Computed values

## Ag₂SnF₆ (P3̄1m)
DFT (PBEsol) results
remark: doubtful
mean electronic relative permittivity: 3.073
long-wavelength refractive index (mean over directions): 1.753

## alpha-Ga₂O₃ (R3̄c), (101̄0)-plane biaxial strain: +2%
r2SCAN meta-GGA results
remark: without LO-TO splitting
highest zone-center phonon: 680 cm-1
observed: Ga2O3 (corundum, R-3c): highest zone-centre phonon = 686.7 cm⁻¹ (film, Raman scattering)